DFT results

## ScTeI (#59), two-dimensional crystal, 2L
r2SCAN+D3(BJ) results
cleaving energy: 0.25 J/m²

## YbRh2Si2 (#139), neutral Si on the Rh site, periodic cell with 25 atoms
DFT (LDA) results
DOS within ~0.4 eV of E_F: 0.414 states/eV per atom

## FeMn2CoNi8 (#162)
MACE-MPA-0 (machine-learned potential) results
cell volume per atom: 11.2 Å³ per atom

## Ba2MgGa4Al3 (#21)
r2SCAN+rVV10+SOC results
DOS within ~0.4 eV of E_F: 0.291 states/eV per atom

## Cr4InAlC2 (P-6m2), neutral Cr-on-In antisite, 32-atom cell
PBEsol+DMFT results
largest screened d-shell local moment in the paramagnetic phase: 3.703 μB
largest equal-time local magnetic moment of any d shell: 3.912 μB

## (311) L12 TiIr3 surface (#221), slab thickness = 3.5 Å
DFT-HSE06 results
calculated band gap: 0.00 eV

## Ta2Mo2Se5Te3 (P3m1), Bi substituting for Te (site 1 of 3), 1 in 9
MACE-MPA-0 (machine-learned potential) results
remark: doubtful: it includes the strain energy of another functional's geometry
ΔE_sub: 0.91 eV

## CaRu2O6 (#162)
SOGGA results
remark: doubtful: it includes the strain energy of another functional's geometry
ΔE_f: -1.48 eV atom⁻¹

## ordered NbAs0.5P0.5 (#5), substitutional C on the As site (site 1 of 3), 25% C substitution
DFT-r2SCAN results
a-axis lattice constant: 10.53 Å
cell parameter along the b axis: 11.49 Å
lattice parameter c: 4.746 Å
⟨d⟩ from the doped site to its 6 NNs: 2.438 Å
volume change per atom: -4.075 %

## ordered Zr0.5Ti0.5Si2 (#2)
DFT-HSE06 results
remark: doubtful: it includes the strain energy of another functional's geometry
ΔE_f: -0.61 eV atom⁻¹

## (100) ordered In0.8Ga0.2P0.8Sb0.2 surface (#44), slab thickness = 6.3 Å
HSE12s+SOC results
calculated band gap: 0.31 eV

## Bi2Al4O9 (#55)
SOGGA results
calculated widest gap in the density of states around E_F: 2.632 eV
calculated gap between the highest occupied and lowest unoccupied levels: 2.632 eV

## ordered In0.6Ga0.4P0.8As0.2 (#119), substitutional Se on the As site, on 1 of 5 sublattice sites
r2SCAN+rVV10 results
calculated widest gap in the density of states around E_F: 1.037 eV
calculated gap between the highest occupied and lowest unoccupied levels: 0.000 eV

## YbBi2O4I (#123), neutral I on the Yb site, 32-atom cell, μ_i = μ_i(pure element)
DFT-HSE06 results
remark: doubtful: it includes the strain energy of another functional's geometry
defect formation enthalpy ΔH_f: 8.44 eV

## (001) Mo4AlS8 surface (#119), slab thickness = 4.8 Å
SevenNet-l3i5 (machine-learned potential) results
E_surf: 0.46 J/m²

## Ca2Ga2O5 (#46), substitutional Co on the Ga site (4-fold site), 25% Co substitution
Hartree-Fock results
total spin moment m_s of the cell: 4 μB
maximum local spin moment: 3.545 μB

## ordered Cs0.5Rb0.5LiCdTe2 (#21)
PET-OMat-S (machine-learned potential) results
ΔE_f: -0.90 eV atom⁻¹

## TiAgAl2 (#99), neutral vacant Ag site, periodic cell with 32 atoms
DFT-r2SCAN results
DOS within ~0.4 eV of E_F: 0.519 states/eV per atom

## Rb5Au3O2 (#55)
PET-MAD-S 1.6+D3(BJ) (machine-learned potential) results
cell volume per atom: 29.0 Å³ per atom
experiment: volume = 29.92 Å³/atom (diffraction)

## Hf5MoSi4 (#83)
vdW-DF-C09 results
remark: doubtful: it includes the strain energy of another functional's geometry
ΔE_f: -0.82 eV atom⁻¹

## Ba3SnTe4 (#25)
DFT (LDA) results
calculated band gap: 1.13 eV

## AgCu2Sn4, (10-11)-oriented slab, roughly 7 angstroms thick, using the ordered phase's crystallographic axes, outermost tin atoms replaced by aluminum
DFT-PBEsol results
DOS within ~0.2 eV of E_F: 0.345 states/eV per atom

## Ruddlesden-Popper K3Ni2F7, substitutional Se on the F site (site 3 of 3), on 1 of 14 sublattice sites
DFT-HSE06 results
remark: not the ground state
calculated widest gap in the density of states around E_F: 1.432 eV
calculated gap between the highest occupied and lowest unoccupied levels: 1.367 eV
total spin moment m_s of the cell: 9 μB
maximum local spin moment: 1.804 μB

## (100) BaPd2InAl surface (#129), slab thickness = 6.8 Å
DFT-HSE06 results
DOS within ~0.2 eV of E_F: 0.454 states/eV per atom